DFT results

According to PBEsol, Cs1 I6 La1 Li1 Na1 (space group R3) has an average high-frequency dielectric constant of 3.797, an orientationally averaged refractive index in the long-wavelength limit of 1.949 and a birefringence (n$_{e}$ − n$_{o}$) of -0.031.
According to PBEsol, In2 O6 W1 (space group P$\bar{3}$1m) has an average high-frequency dielectric constant of 6.131, an orientationally averaged refractive index in the long-wavelength limit of 2.476 and a birefringence (n$_{e}$ − n$_{o}$) of 0.081.
According to PBEsol, Al1 Cd1 In1 O4 (space group Imma) has an average high-frequency dielectric constant of 4.471 and an orientationally averaged refractive index in the long-wavelength limit of 2.115.
According to PBEsol, Cd2 Li2 Na2 S1 Se3 (space group C2) (remark: doubtful) has an average high-frequency dielectric constant of 5.859 and an orientationally averaged refractive index in the long-wavelength limit of 2.420.
At the GAM level, Br3 Cs4 I1 (space group Cmmm) shows an average high-frequency dielectric constant of 2.620 and an orientationally averaged refractive index in the long-wavelength limit of 1.619.
According to r²SCAN, Hg2 Mg2 S5 Zn1 (space group Cm) has an average high-frequency dielectric constant of 5.606 and an orientationally averaged refractive index in the long-wavelength limit of 2.368.
According to PBEsol, K1 S1 (space group P6$_{3}$/mmc) has an average high-frequency dielectric constant of 3.478 and an orientationally averaged refractive index in the long-wavelength limit of 1.865.
At the PBEsol level, Zn4As2IBr (space group I-4) (+1.6% biaxial strain in the (100) plane, other dimensions held) (remark: doubtful) shows an average high-frequency dielectric constant of 7.852 and an orientationally averaged refractive index in the long-wavelength limit of 2.802.
According to PBEsol, O3 Pb2 (space group P2$_{1}$/c) (+2% uniaxial strain along [100]) (remark: doubtful) has an average high-frequency dielectric constant of 7.586 and an orientationally averaged refractive index in the long-wavelength limit of 2.754.
At the r²SCAN level, Au4 K2 Rb2 S3 Se1 (space group Imm2) shows an average high-frequency dielectric constant of 4.298 and an orientationally averaged refractive index in the long-wavelength limit of 2.073.
According to PBEsol, Li4Zr2Se3S3 (space group Cm) (remark: doubtful) has an average high-frequency dielectric constant of 7.529 and an orientationally averaged refractive index in the long-wavelength limit of 2.744.
At the PBEsol level, NaAg2BiBr6 (space group R3) shows an average high-frequency dielectric constant of 5.071, an orientationally averaged refractive index in the long-wavelength limit of 2.252 and a birefringence (n$_{e}$ − n$_{o}$) of -0.030.
According to PBEsol, B1 N1 (space group F$\bar{4}$3m) has an average high-frequency dielectric constant of 4.632, an orientationally averaged refractive index in the long-wavelength limit of 2.152 and a birefringence (n$_{e}$ − n$_{o}$) of 0.000. Measurements on it find an electronic permittivity of 4.5 (cubic, 300 K) and a refractive index of 2.117 (zincblende, visible range). Measurements on B1 N1 (hexagonal layered (hBN), P63/mmc) find a size of the birefringence of 0.9 (single crystal, at 250 nm, optically negative, imaging spectroscopic ellipsometry).
According to PBEsol, Hf1 N2 O4 Ti1 Y2 (space group C2) has an average high-frequency dielectric constant of 6.694 and an orientationally averaged refractive index in the long-wavelength limit of 2.587.
At the r2SCAN+D3(BJ)-ATM level, Ca4 F4 S1 Te1 (space group C2/m) (on the lattice of Ca4SeSF4) shows an average high-frequency dielectric constant of 3.605 and an orientationally averaged refractive index in the long-wavelength limit of 1.899.
According to r²SCAN, Ba1 Cd1 Sr2 Te4 (space group P2/m) (remark: doubtful) has an average high-frequency dielectric constant of 6.744 and an orientationally averaged refractive index in the long-wavelength limit of 2.597.
According to r²SCAN, Na2ZrSe3 (space group C2/m) has an average high-frequency dielectric constant of 6.521 and an orientationally averaged refractive index in the long-wavelength limit of 2.554.
At the PBEsol level, Ag1 In1 S4 Sn1 (space group I$\bar{4}$) (remark: doubtful) shows an average high-frequency dielectric constant of 7.549, a directionally averaged lattice thermal conductivity κ$_{L}$ at 300 K of 2.774 W m-1 K-1, a 300 K lattice thermal conductivity (LTC) transverse to the c axis of 2.678 W m-1 K-1, a c-axis phonon thermal conductivity κ$_{ph}$ at T = 300 K of 2.966 W m-1 K-1, an orientation-averaged phonon thermal conductivity at 300 K for isotopically pure material of 2.791 W m-1 K-1 and an orientationally averaged refractive index in the long-wavelength limit of 2.748.
According to AK13, Ba2Sr2As2O (space group I4/mmm) has an average high-frequency dielectric constant of 6.338 and an orientationally averaged refractive index in the long-wavelength limit of 2.518.
At the r²SCAN level, Br4 Cl2 Rb2 Zr1 (space group C2/m) (+1% uniaxial strain along [010]) shows an average high-frequency dielectric constant of 3.138 and an orientationally averaged refractive index in the long-wavelength limit of 1.771.
According to r2SCAN+D3(BJ), Bi1 F6 Rb1 Zn1 (space group P312) has an average high-frequency dielectric constant of 2.203, an orientationally averaged refractive index in the long-wavelength limit of 1.484 and a birefringence (n$_{e}$ − n$_{o}$) of -0.103.
According to PBEsol, Al1 Lu1 Nb2 O8 (space group Cm) has an average high-frequency dielectric constant of 4.366 and an orientationally averaged refractive index in the long-wavelength limit of 2.089.
According to r²SCAN, CaI2 (space group P-62m) has an average high-frequency dielectric constant of 4.619, an orientationally averaged refractive index in the long-wavelength limit of 2.149 and a birefringence (n$_{e}$ − n$_{o}$) of -0.014. In the lab, CaI2 (P-3m1) shows a refractive index of 1.8 (at 410 nm).
According to r2SCAN+D3(BJ)-ATM, Al5 C3 N1 (space group P6$_{3}$mc) (+1.5% biaxial strain in the (10-10) plane) has an average high-frequency dielectric constant of 6.554 and an orientationally averaged refractive index in the long-wavelength limit of 2.560.